Computed values

| compound | symmetry | system | experiment | theory | result |
|---|---|---|---|---|---|
| Ti$_{4}$VN$_{4}$ | I4/m | compare: mixture | - | DFT-PBEsol | PBEsol equilibrium volume 9.98 Å^3/atom; PBEsol formation enthalpy ΔH$_{f}$ at 0 K -1.716 eV per atom; largest magnetic moment on any atom in GGA-PBEsol 0.00 Bohr magnetons |
| Co8Pd | I4/mmm | compare: mixture | - | DFT-PBEsol | PBEsol equilibrium volume 10.97 Å^3/atom; PBEsol formation enthalpy ΔH$_{f}$ at 0 K 0.048 eV per atom; largest magnetic moment on any atom in GGA-PBEsol 1.72 Bohr magnetons |
| beta-B$_{2}$O$_{3}$ | - | compare: structure | B2O3 (P3121): volume 9.05 Å³/atom (diffraction); B2O3 (phase not stated): formation enthalpy -1272.8 kJ/mol (298 K, crystalline) | DFT-PBEsol | PBEsol equilibrium volume 7.48 Å^3/atom; PBEsol formation enthalpy ΔH$_{f}$ at 0 K -2.456 eV per atom |
| Hf$_{2}$Ti$_{2}$Pd | I4/mmm | compare: mixture | - | DFT-PBEsol | PBEsol equilibrium volume 17.87 Å^3/atom; PBEsol formation enthalpy ΔH$_{f}$ at 0 K -0.274 eV per atom; largest magnetic moment on any atom in GGA-PBEsol 0.00 Bohr magnetons |